{"formula": "ScNbCo2", "sg": "P4/mmm, No. 123", "xc": "GGA-PBEsol", "volume per atom [A^3/atom]": 14}
{"formula": "Pt4Ni5PdCu2", "sg": "I4mm, No. 107", "xc": "GGA-PBEsol", "volume per atom [A^3/atom]": 13}
{"formula": "BiSb5Se9", "sg": "Cm, No. 8", "xc": "HSE06+D3", "volume per atom [A^3/atom]": 28}
{"formula": "Ca4Cd3CuO8", "sg": "I4/mmm, No. 139", "xc": "r2SCAN meta-GGA", "volume per atom [A^3/atom]": 14}
{"formula": "Al4Sb3P", "sg": "Imma, No. 74", "xc": "GGA-PBEsol", "volume per atom [A^3/atom]": 28}
{"formula": "SnCd3SSe3", "sg": "Fmm2, No. 42", "xc": "BEEF-vdW", "volume per atom [A^3/atom]": 25}
{"formula": "NaLa2TlS4", "sg": "P2/m, No. 10", "xc": "PET-OMat-S (machine-learned potential)", "volume per atom [A^3/atom]": 28}
{"formula": "In2Ga2Te3S3", "sg": "Cm, No. 8", "xc": "rev-vdW-DF2", "volume per atom [A^3/atom]": 27}
{"formula": "TiNbNi2", "sg": "Imma, No. 74", "xc": "GGA-PBEsol", "volume per atom [A^3/atom]": 14}
{"formula": "La2Ni2AsP", "sg": "P-6m2", "xc": "r2SCAN meta-GGA", "volume per atom [A^3/atom]": 20}
{"formula": "InAu3Sb", "sg": "Pmmn, No. 59", "xc": "PET-MAD-S 1.6 (machine-learned potential)", "volume per atom [A^3/atom]": 21}
{"formula": "Hf5CoZn4", "sg": "P4/mmm, No. 123", "xc": "SevenNet-l3i5 (machine-learned potential)", "remark": "doubtful: it relaxed to a cell whose proportions differ from the given one's by over 8%", "volume per atom [A^3/atom]": 18}
{"formula": "YScRu3Ni", "sg": "R3m, No. 160", "xc": "MACE-MPA-0 (machine-learned potential)", "volume per atom [A^3/atom]": 17}
{"formula": "NaGaPH", "sg": "Cmc21", "xc": "r2SCAN meta-GGA", "volume per atom [A^3/atom]": 17}
{"formula": "Ta2V4FeIr", "sg": "Pm, No. 6", "xc": "r2SCAN+rVV10", "volume per atom [A^3/atom]": 14}
{"formula": "Rb2PdO2", "sg": "Immm, No. 71", "xc": "GGA-PBEsol", "volume per atom [A^3/atom]": 17}
{"formula": "cubic CsPbBr3", "sg": "Pm-3m", "observed": "volume 40.45 Å³/atom (diffraction)", "xc": "GGA-PBEsol", "volume per atom [A^3/atom]": 40}
{"formula": "Zn2SiGeP4", "sg": "I-4, No. 82", "xc": "HSE12s", "volume per atom [A^3/atom]": 20}
{"formula": "Cs2GeF2Br4", "sg": "I4/mmm, No. 139", "xc": "GGA-PBEsol", "volume per atom [A^3/atom]": 31}
{"formula": "Fe2Co5Ge", "sg": "Pbam", "xc": "MACE-MPA-0 (machine-learned potential)", "volume per atom [A^3/atom]": 12}
{"formula": "La4Y2C3Se3", "sg": "C2/m, No. 12", "xc": "r2SCAN meta-GGA", "volume per atom [A^3/atom]": 23}
{"formula": "TiVC", "sg": "R3m, No. 160", "xc": "PET-OMAD-S (machine-learned potential)", "volume per atom [A^3/atom]": 12}
{"formula": "Cs3KRb2S6", "sg": "Imm2", "xc": "r2SCAN meta-GGA", "volume per atom [A^3/atom]": 40}
{"formula": "InSbSeTe2", "sg": "Cm, No. 8", "xc": "r2SCAN+D3(BJ)", "volume per atom [A^3/atom]": 30}
{"formula": "NbNi3", "sg": "P6_3/mmc, No. 194", "observed": "NbNi3 (Pmmn): volume 12.44 Å³/atom (diffraction)", "xc": "GGA-PBEsol", "volume per atom [A^3/atom]": 12}
{"formula": "Cs2HfBr4ClI", "sg": "I4mm, No. 107", "xc": "r2SCAN meta-GGA", "volume per atom [A^3/atom]": 38}
{"formula": "Ir2In5", "sg": "C2/c", "xc": "r2SCAN meta-GGA", "volume per atom [A^3/atom]": 21}
{"formula": "MgSc5CuNi5", "sg": "Cm, No. 8", "xc": "HSE06 hybrid DFT", "volume per atom [A^3/atom]": 16}
{"formula": "Sr4BiTe2Br", "sg": "I4/mmm, No. 139", "xc": "MACE-MPA-0+D3(BJ) (machine-learned potential)", "volume per atom [A^3/atom]": 36}
{"formula": "YAl2InN4", "sg": "P2/m, No. 10", "xc": "HSE06 hybrid DFT", "volume per atom [A^3/atom]": 11}
{"formula": "SrNbNO2", "sg": "I4cm, No. 108", "xc": "MACE-MPA-0+D3(BJ) (machine-learned potential)", "volume per atom [A^3/atom]": 13}
{"formula": "LiAgSb2O4", "sg": "Pm, No. 6", "xc": "SOGGA", "volume per atom [A^3/atom]": 15}